Computed values

formula & space group & system & theory & remark & result & experiment \\
\hline
YScN$_2$ & Pmmn & - & N12 & - & Hill-averaged shear modulus G$_H$ 137.3 GPa; modulus of elasticity (Hill average) 331.4 GPa; Poisson's ratio (Voigt–Reuss–Hill average) 0.207; speed of sound (longitudinal, polycrystalline) 8.344 km/s; transverse wave speed c$_T$ in a polycrystalline solid 5.073 km/s; θ$_D$ from elastic constants 717.2 K & - \\
CuScSe$_2$ & I$\bar{4}$2d & - & SG4 & - & Hill-averaged shear modulus G$_H$ 5.38 GPa; modulus of elasticity (Hill average) 15.70 GPa; elastic constant C$_{11}$ 72.54 GPa; elastic constant C$_{12}$ 58.04 GPa; elastic constant C$_{13}$ 63.30 GPa & - \\
VNi$_6$Cd & P4/mmm & - & PET-OMat-S (machine-learned potential) & - & Hill-averaged shear modulus G$_H$ 76.96 GPa; modulus of elasticity (Hill average) 201.3 GPa; elastic constant C$_{11}$ 244.5 GPa; elastic constant C$_{12}$ 145.9 GPa; elastic constant C$_{13}$ 138.2 GPa; elastic constant C$_{33}$ 238.9 GPa & - \\
HfAg & P2$_1$/m & - & MACE-MPA-0 (machine-learned potential) & - & Hill-averaged shear modulus G$_H$ 20.55 GPa; modulus of elasticity (Hill average) 57.34 GPa; Poisson's ratio (Voigt–Reuss–Hill average) 0.395; speed of sound (longitudinal, polycrystalline) 3.161 km/s; transverse wave speed c$_T$ in a polycrystalline solid 1.317 km/s; θ$_D$ from elastic constants 163.2 K & - \\
SrCaNH & R3m & - & PET-OMAD-S (machine-learned potential) & - & Hill-averaged shear modulus G$_H$ 55.43 GPa; modulus of elasticity (Hill average) 119.7 GPa; elastic constant C$_{11}$ 114.3 GPa; elastic constant C$_{12}$ 26.14 GPa; elastic constant C$_{13}$ 2.80 GPa; elastic constant C$_{33}$ 135.4 GPa & - \\
CsInSe2 & I-4m2 & - & MACE-MPA-0 (machine-learned potential) & - & Hill-averaged shear modulus G$_H$ 11.31 GPa; modulus of elasticity (Hill average) 29.25 GPa; elastic constant C$_{11}$ 47.63 GPa; elastic constant C$_{12}$ 8.01 GPa; elastic constant C$_{13}$ 15.55 GPa; elastic constant C$_{33}$ 38.98 GPa & - \\
NbB & Pnma & - & PET-OMAD-S (machine-learned potential) & - & Hill-averaged shear modulus G$_H$ 165.5 GPa; modulus of elasticity (Hill average) 399.7 GPa; Poisson's ratio (Voigt–Reuss–Hill average) 0.208; speed of sound (longitudinal, polycrystalline) 7.654 km/s; transverse wave speed c$_T$ in a polycrystalline solid 4.649 km/s; θ$_D$ from elastic constants 682.6 K & NbB (Cmcm): Debye temperature 566 K (calorimetric, traces of Nb3B2, low-temperature specific heat) \\
Cs$_2$TlIrCl$_6$ & Fm$\bar{3}$m & - & MACE-MPA-0 (machine-learned potential) & - & Hill-averaged shear modulus G$_H$ 8.78 GPa; modulus of elasticity (Hill average) 23.12 GPa; elastic constant C$_{11}$ 44.85 GPa; elastic constant C$_{12}$ 9.10 GPa; elastic constant C$_{44}$ 5.21 GPa; Poisson's ratio (Voigt–Reuss–Hill average) 0.317 & - \\
Cd3Hg3Se2Te2S2 & Cm & - & PET-OMAD-S (machine-learned potential) & - & Hill-averaged shear modulus G$_H$ 13.65 GPa; modulus of elasticity (Hill average) 37.44 GPa; highest zone-center phonon frequency of the computed cell 266.5 cm⁻¹; E$_{mix}$ (ref. Cd$_3$Hg$_3$Se$_2$Te$_4$ and Cd$_3$Hg$_3$Se$_2$S$_4$, both Cm) 10.30 meV atom⁻¹; Poisson's ratio (Voigt–Reuss–Hill average) 0.371; speed of sound (longitudinal, polycrystalline) 3.143 km/s & - \\
ZnSbSe$_2$S & P$\bar{1}$ & - & rVV10 & - & Hill-averaged shear modulus G$_H$ 10.66 GPa; modulus of elasticity (Hill average) 28.75 GPa; Poisson's ratio (Voigt–Reuss–Hill average) 0.349 & - \\
La$_2$Rh$_4$ZnIn$_5$ & Cmmm & - & GGA-PBEsol & - & Hill-averaged shear modulus G$_H$ 35.03 GPa; modulus of elasticity (Hill average) 94.92 GPa; highest zone-center phonon frequency of the computed cell 253.1 cm⁻¹; Poisson's ratio (Voigt–Reuss–Hill average) 0.355; speed of sound (longitudinal, polycrystalline) 4.165 km/s; transverse wave speed c$_T$ in a polycrystalline solid 1.975 km/s & - \\
Ni2CuAl & P4/mmm & - & SevenNet-l3i5 (machine-learned potential) & - & Hill-averaged shear modulus G$_H$ 56.84 GPa; modulus of elasticity (Hill average) 154.0 GPa; elastic constant C$_{11}$ 242.5 GPa; elastic constant C$_{12}$ 138.7 GPa; elastic constant C$_{13}$ 161.3 GPa; elastic constant C$_{33}$ 188.9 GPa & - \\
ScCuAl$_2$ & P4/mmm & - & PET-OMat-S (machine-learned potential) & - & Hill-averaged shear modulus G$_H$ 51.56 GPa; modulus of elasticity (Hill average) 130.0 GPa; elastic constant C$_{11}$ 129.4 GPa; elastic constant C$_{12}$ 73.98 GPa; elastic constant C$_{13}$ 70.43 GPa; elastic constant C$_{33}$ 127.7 GPa & - \\
RbKLi$_2$Se$_2$ & P4mm & - & GAM & - & Hill-averaged shear modulus G$_H$ 12.67 GPa; modulus of elasticity (Hill average) 31.52 GPa; elastic constant C$_{11}$ 40.35 GPa; elastic constant C$_{12}$ 11.81 GPa; elastic constant C$_{13}$ 13.23 GPa & - \\
Al$_6$As$_5$N & P31m & - & PET-OMAD-S (machine-learned potential) & - & Hill-averaged shear modulus G$_H$ 41.44 GPa; modulus of elasticity (Hill average) 105.9 GPa; highest zone-center phonon frequency of the computed cell 578.9 cm⁻¹; E$_{mix}$ (ref. AlN and AlAs, both P63mc) 88.90 meV atom⁻¹; Poisson's ratio (Voigt–Reuss–Hill average) 0.278; Vickers hardness predicted by an empirical model 6.258 GPa & - \\
LiRuBr$_6$ & R$\bar{3}$ & - & GGA-PBEsol & not the ground state; doubtful & Hill-averaged shear modulus G$_H$ 12.64 GPa; modulus of elasticity (Hill average) 32.54 GPa; elastic constant C$_{11}$ 43.08 GPa; elastic constant C$_{12}$ 16.67 GPa; elastic constant C$_{13}$ 15.78 GPa; elastic constant C$_{33}$ 47.30 GPa & - \\
HfZrSnSe$_6$ & P312 & - & PET-OMat-S+D3(BJ) (machine-learned potential) & - & Hill-averaged shear modulus G$_H$ 21.79 GPa; modulus of elasticity (Hill average) 54.96 GPa; elastic constant C$_{11}$ 97.89 GPa; elastic constant C$_{12}$ 34.77 GPa; elastic constant C$_{13}$ 15.58 GPa; elastic constant C$_{33}$ 47.02 GPa & - \\
In$_2$GaSbAs$_2$ & I$\bar{4}$m2 & - & PET-MAD-S 1.6 (machine-learned potential) & - & Hill-averaged shear modulus G$_H$ 27.08 GPa; modulus of elasticity (Hill average) 69.38 GPa; elastic constant C$_{11}$ 92.17 GPa; elastic constant C$_{12}$ 24.28 GPa; elastic constant C$_{13}$ 40.39 GPa; elastic constant C$_{33}$ 80.25 GPa & - \\
perovskite KTaO$_3$ & - & P4mm starting geometry & GGA-PBEsol & - & Hill-averaged shear modulus G$_H$ 128.9 GPa; modulus of elasticity (Hill average) 319.5 GPa; elastic constant C$_{11}$ 456.0 GPa; elastic constant C$_{12}$ 78.13 GPa; elastic constant C$_{44}$ 99.41 GPa & shear modulus 124 GPa, Young's modulus 316 GPa, C11 393.6 GPa, C12 103 GPa (cubic, single crystal, 298 K), C44 109 GPa (at room temperature) \\
Cu$_2$In$_4$SbAsTe$_4$ & C222 & - & PET-MAD-S 1.6 (machine-learned potential) & - & Hill-averaged shear modulus G$_H$ 19.94 GPa; modulus of elasticity (Hill average) 52.55 GPa; Poisson's ratio (Voigt–Reuss–Hill average) 0.318; speed of sound (longitudinal, polycrystalline) 3.576 km/s; transverse wave speed c$_T$ in a polycrystalline solid 1.849 km/s; θ$_D$ from elastic constants 196.8 K & - \\
KSrBi & F$\bar{4}$3m & - & vdW-DF2 & - & Hill-averaged shear modulus G$_H$ 10.12 GPa; modulus of elasticity (Hill average) 25.59 GPa; elastic constant C$_{11}$ 33.92 GPa; elastic constant C$_{12}$ 10.13 GPa; elastic constant C$_{44}$ 9.09 GPa & - \\
Cs$_4$BeSb$_2$ & R$\bar{3}$m & - & PET-OMat-S (machine-learned potential) & - & Hill-averaged shear modulus G$_H$ 4.42 GPa; modulus of elasticity (Hill average) 11.56 GPa; elastic constant C$_{11}$ 17.05 GPa; elastic constant C$_{12}$ 7.56 GPa; elastic constant C$_{13}$ 4.40 GPa; elastic constant C$_{33}$ 24.28 GPa & - \\
Rb2GeSeTe & P21/m & - & PET-OMat-S (machine-learned potential) & - & Hill-averaged shear modulus G$_H$ 3.23 GPa; modulus of elasticity (Hill average) 8.76 GPa; Poisson's ratio (Voigt–Reuss–Hill average) 0.356; speed of sound (longitudinal, polycrystalline) 2.021 km/s; transverse wave speed c$_T$ in a polycrystalline solid 0.954 km/s; θ$_D$ from elastic constants 91.87 K & - \\
Rh$_3$CuNi$_4$ & P4/mmm & - & MACE-MPA-0 (machine-learned potential) & - & Hill-averaged shear modulus G$_H$ 90.96 GPa; modulus of elasticity (Hill average) 237.0 GPa; elastic constant C$_{11}$ 333.2 GPa; elastic constant C$_{12}$ 119.8 GPa; elastic constant C$_{13}$ 164.8 GPa; elastic constant C$_{33}$ 245.0 GPa & - \\